Computed values

compound	symmetry	case	expt.	functional	remark	result
PtRuSc2	P4/mmm, tetragonal	-	-	SOGGA	-	atomic volume 16.4 Å3/atom
GaAl3AsSb3	P3m1	-	-	SCAN+rVV10	-	atomic volume 27.6 Å3/atom
Cs2SiS3	C2/m	-0.75% uniaxial strain along [010]	-	DFT (PBEsol)	-	atomic volume 32.2 Å3/atom
Mo4W3Ta	Pmmm, orthorhombic	ε_biax = +1.5% in the (100) plane, all other strains zero	-	DFT (r2SCAN)	-	density of electronic states g(E) within roughly 0.2 eV on either side of the Fermi level 0.499 states/eV per atom; E_strain 14.78 meV per atom; mean in-plane normal stress in the tension-positive convention 9.348 GPa
Ni2In-type CaF2	P63/mmc	-	-	AM05	doubtful: it includes the strain energy of another functional's geometry	E − E_fluorite 206.2 meV per atom
AgFr2SbBr2Cl4	I4/mmm, tetragonal	-	-	PET-MAD-S 1.6 (machine-learned potential)	-	polycrystalline shear modulus in the Voigt-Reuss-Hill approximation 11.40 GPa; E_VRH 30.24 GPa; second-order elastic constant C11 44.89 GPa; second-order elastic constant C12 22.80 GPa; second-order elastic constant C13 16.55 GPa; second-order elastic constant C33 60.68 GPa
Ni2Co2Ru	R-3m, rhombohedral	-	-	MACE-MPA-0 (machine-learned potential)	-	minimum optical phonon frequency ω_min at the Γ point (imaginary modes negative) 80.83 1/cm
Ga8As5Sb3	R3m, rhombohedral	fixed Al8As5Sb3 cell	-	DFT (r2SCAN)	-	average nearest-neighbor distance ⟨d_NN⟩ 2.503 Å; mean bond length between the Ga site and its 4 nearest neighbours 2.542 Å
MoV4	R-3m, rhombohedral	external pressure of 12 GPa	-	BEEF-vdW	-	atomic volume 13.2 Å3/atom
InGa4P5	R3m	+2% uniaxial strain along [0001]	-	DFT (PBEsol)	doubtful	direction-averaged optical dielectric constant 11.06; isotropically averaged refractive index n(λ → ∞) 3.326
NiAs-type NbS	P63/mmc	-1% uniaxial strain along [1-100]	-	DFT (r2SCAN)	-	average Poisson strain 0.327 %
SnSiGe2	Pmm2, orthorhombic	under uniaxial strain of -0.8% in the [100] direction	-	hybrid DFT (HSE06)	doubtful: the gap is so narrow that the bands may be crossed or inverted	calculated direct band gap 0.494 eV
CuS	P63mc	-2.4% biaxial strain in the (0001) plane	unstrained CuS (P63/mmc): volume 17.01 Å³/atom (diffraction)	DFT (r2SCAN)	-	atomic volume 16.9 Å3/atom
PdK2Se2	Cmc2_1, orthorhombic	-	-	SevenNet-0 (machine-learned potential)	-	enthalpy of formation -0.90 eV/atom
TaAs2	C2/m, monoclinic	-	highest zone-centre phonon 286.3 cm⁻¹ (monoclinic, single crystal, 10 K, polarized Raman scattering)	PET-OMAD-S (machine-learned potential)	without LO-TO splitting	highest-frequency Γ mode without LO–TO splitting 265 1/cm
CuNi	Pm-3m, cubic	fixed PdCu cell	-	PBEsol+DMFT	-	maximum long-time d-shell magnetic moment in the paramagnetic phase 0.440 Bohr magnetons; maximum short-time (τ = 0) d-shell moment 1.020 Bohr magnetons; quasiparticle mass renormalisation 3.106